Calculated properties

Crystal; Symmetry; System; experiment; Functional; Result
ZrTiO4; I41md; neutral Zr vacancy, 36-atom cell; undoped ZrTiO4 (alloy, Pbcn): band gap = 3.65 eV (diffuse reflectance at room temperature); HSE06; "calculated widest gap near the Fermi level 2.158 eV; calculated gap between filled and empty levels 0.000 eV; net spin moment of the cell 4 μB; largest spin moment on one atom 1.046 μB"
Ag3MnP2O8; P-1; neutral O vacancy (site 4 of 4), 42-atom cell; -; DD-r2SCANH; "calculated widest gap near the Fermi level 2.522 eV; calculated gap between filled and empty levels 2.522 eV; net spin moment of the cell 12 μB; largest spin moment on one atom 3.580 μB"
Ge₄S₂SeTe; Cc; -; -; rVV10; "calculated widest gap near the Fermi level 0.837 eV; calculated gap between filled and empty levels 0.837 eV"
InGaAlP₃; Pm; neutral indium-on-aluminum antisite defect (site 2 of 2), 24-atom supercell; -; DD-RSH-CAM; "calculated widest gap near the Fermi level 2.196 eV; calculated gap between filled and empty levels 2.196 eV"